Calculated properties

crystal, space group, system, theory, remark, result, observed
Mg3PbZn2S6, #1, -, evGW@r2SCAN, -, theoretical band gap 3.23 eV, -
Ga2AlN3, #156, +1% (0001) biaxial strain, HSE06, -, "theoretical smallest direct gap 3.748 eV; energy relative to the unstrained cell 3.180 meV/atom; mean in-plane stress, positive in tension 4.541 GPa", "Ga2AlN3 (alloy, P63mc): band gap = 4.09 eV (film, photoluminescence peak)"
ordered Al0.5Ga0.5, #63, -, PBEsol, -, lowest optical phonon at the zone centre (negative if imaginary) -56.60 cm⁻¹, -
Ga2Al3BAs6, #8, -, AM05, -, mean electron effective mass 0.19 electron masses, -
Cu2BiBSe4, Ama2, -, PBEsol, -, formation energy -0.06 eV per atom, -
FeIr3, #221, -, HSE06, not the ground state; doubtful, bulk modulus 361 GPa, -
CsUF6, #148, -, HSE06, -, shear modulus (Hill average) 4.96 GPa; Young's modulus (Hill average) 12.18 GPa; elastic constant C11 19.20 GPa; elastic constant C12 4.55 GPa; elastic constant C13 1.91 GPa; elastic constant C33 13.58 GPa, -
Nb2C, P-3m1, +2.25% biaxial strain in the (10-10) plane, PBEsol, -, volume 14.1 Å³ per atom, -
Ta7Co, #139, -, LDA, -, density of states within about 0.2 eV of the Fermi level 0.874 states/eV per atom; spin polarisation near the Fermi level 0.85 %; largest spin moment on one atom 0.378 μB, -
Rb2PbSn2Se4, #12, -, r²SCAN, -, formation energy -0.85 eV per atom, -
BiPbF7, #2, -, HSE06, -, mean electron effective mass 0.87 electron masses, -
Ba2CaOsO6, #87, -, r²SCAN, not the ground state, net magnetic moment 0.20 μB per atom, -